Computed values

rVV10 gives rhombohedral GeSb2S4 in R-3m, rhombohedral (-3% biaxial strain in the (0001) plane) a volume of 23.2 Å³/atom. optPBE-vdW predicts that CaTiAu2Ge in I-4m2 has a volume of 20.8 Å³/atom. MACE-MPA-0 (machine-learned potential) gives monoclinic BiGaK2O4 in P2/m, monoclinic a volume of 15.5 Å³/atom. MACE-MPA-0 (machine-learned potential) gives tetragonal Bi4Au3CuAg4 in I-42m, tetragonal a volume of 22.8 Å³/atom. TM predicts that A15 V3Sn in Pm-3n has a volume of 14.9 Å³/atom. When it is measured, the volume is 15.23 Å³/atom (diffraction). mBEEF gives monoclinic ZrHfSi4C6 in Cm, monoclinic a volume of 12.0 Å³/atom. PET-OMAD-S (machine-learned potential) gives orthorhombic SiC in Pnnm, orthorhombic (at 3 GPa) a volume of 10.6 Å³/atom. Experiment gives SiC (R3m) at ambient pressure a volume of 10.36 Å³/atom (diffraction). SevenNet-0 (machine-learned potential) predicts that tetragonal Zn3La2Ca in P4/mmm, tetragonal has a volume of 26.2 Å³/atom.